First-principles data

CoCuSn8 in C222, No. 21 by PBEsol → V/N 22.4 Å3/atom
Pb2BiTaO6 in Pmm2, No. 25 by r2SCAN+rVV10 → V/N 16.5 Å3/atom
ordered Sn0.3Ge0.3Si0.4 in Imm2, No. 44 by GFN1-xTB (tight binding) → V/N 25.5 Å3/atom
cubic perovskite potassium zinc fluoride, -1.5% uniaxial strain along [001] by r2SCAN → V/N 13.2 Å3/atom; vs lab value: unstrained KZnF3 (Pm-3m): volume 13.29 Å³/atom (diffraction)
trigonal selenium in P3_221, No. 154, +1.2% biaxial strain in the (11-20) plane by PET-OMAD-S+D3(BJ) (machine-learned potential) → V/N 22.7 Å3/atom; vs lab value: unstrained Se (P3221): volume 27.10 Å³/atom (diffraction)
GeSi2N4 in Pm, No. 6 by GFN1-xTB (tight binding) → V/N 11.8 Å3/atom
InGaAlN3 in P3m1, No. 156 by PET-OMat-S (machine-learned potential) → V/N 12.8 Å3/atom
CsBe2BO3F2 in R32 by r2SCAN → V/N 13.6 Å3/atom; vs lab value: volume 13.58 Å³/atom (293 K, diffraction)
GeSi2O6 in C222, No. 21, -2.4% biaxial strain in the (001) plane by PBE → V/N 14.5 Å3/atom
MoWO5 in Amm2, No. 38 by PBEsol → V/N 13.1 Å3/atom
CoPdNi2Si8 in Cm, No. 8 by r2SCAN → V/N 13.5 Å3/atom
Ga4Br7 in R-3m, No. 166 by PBEsol → V/N 30.1 Å3/atom